In experiments on Co2MnGa (Fm-3m), the saturation moment per atom is 1 μB (L21 full Heusler, single crystal, SQUID magnetometry). When Heusler Co2MnGa in Fm-3m is calculated with DFT-LDA, the magnetic moment per atom is 1.01 μB per atom.
When IrNi3 in C2/m is calculated with vdW-DF-C09, the magnetic moment per atom is 0.42 μB per atom.
We ran PBEsol+SOC on MgTi4Ag2Zn in R-3m and found that its magnetic moment per atom is 0.26 μB per atom.
We ran DFT (PBEsol) on CoF2 in Pa-3 (spins tetrahedral) and found that its magnetic moment per atom is 0.00 μB per atom.